DFT results

| formula | symmetry | case | method | calculated E_g [eV] | experiment |
|---|---|---|---|---|---|
| zinc-blende ZnSe | - | +2% biaxial strain in the (111) plane | HSEsol | 2.12 | unstrained ZnSe (F-43m): band gap = 2.67 eV (300 K, direct) |
| wurtzite MgO | - | - | DFT-PBE | 3.49 | MgO (rock salt, Fm-3m): band gap = 7.7 eV |
| CuIr | P-3m1 | on the lattice of RuIr | LDA (VWN) | 0.00 | - |
| tetragonal YSi2 | I4/mmm | - | DFT-PBEsol | 0.00 | YSi2 (phase not stated): band gap = 0 eV (metallic, no gap) |
| trigonal ordered Mg0.5Zn0.5Se | P3m1 | - | WC | 1.54 | - |
| trigonal BeZn2S2Se | P3m1 | +3% biaxial strain in the (0001) plane | GW (G₀W₀@LDA) | 2.85 | - |
| YAlN2 | P3m1 | - | DFT (r2SCAN) | 2.19 | - |
| hexagonal ScAgO2 | P6_3/mmc | - | GW (G₀W₀@PBEsol) | 3.54 | ScAgO2 (R-3m): optical gap = 3.8 eV (powder, diffuse reflectance) |
| cubic ScBr3 | Pm-3m | - | DFT-PBE | 1.91 | ScBr3 (R-3): optical gap = 3.5 eV (p to d band edge, approximate, optical absorption) |
| half-Heusler YNiSb | - | at 1.5 GPa | DFT-PBEsol | 0.30 | - |
| zinc-blende GaAs | F-43m | - | hybrid DFT (HSE06) | 1.42 | band gap = 1.4 eV (zincblende) |
| antifluorite Li2Se | - | +2% uniaxial strain along [111], other dimensions held | GW (G₀W₀@PBE) | 4.40 | - |